Calculated properties

| Formula | Space group | System | Method | Remark | Highest Γ-point phonon frequency [cm⁻¹] | lab value |
|---|---|---|---|---|---|---|
| KNbO₃ | P4mm, No. 99 | - | DFT-LDA | without LO-TO splitting | 569 | KNbO3 (orthorhombic perovskite, Amm2): highest zone-centre phonon = 600 cm⁻¹ (ceramic, 300 K, Raman) |
| GaSb | - | ε_biax = +2.4% in the (110) plane | MACE-MPA-0+D3(BJ) (machine-learned potential) | without LO-TO splitting | 202 | GaSb (F-43m): highest zone-centre phonon = 226 cm⁻¹ (by Raman scattering, on a bulk sample) |
| HfTiO4 | I-4m2 | at 20 GPa | SevenNet-0 (machine-learned potential) | without LO-TO splitting | 721 | - |
| MgIn₂SiO₆ | P-6m2, No. 187 | - | MACE-MPA-0 (machine-learned potential) | without LO-TO splitting | 992 | - |
| Pb₂Sn₂SeTe₃ | Pmmm, No. 47 | - | MACE-MPA-0 (machine-learned potential) | without LO-TO splitting | 124 | - |
| cubic K₃Bi | - | +2% [110] uniaxial strain | rev-vdW-DF2 | without LO-TO splitting | 113 | - |
| Li2PNO2 | Cmc21 | - | GGA-PBEsol | without LO-TO splitting | 1088 | - |
| zinc-blende GaAs | F-43m | -1.5% biaxial strain in the (001) plane | Tersoff (force field) | without LO-TO splitting | 361 | unstrained GaAs (F-43m): highest zone-centre phonon = 269.1 cm⁻¹ (polycrystal, 295 K, micro-Raman) |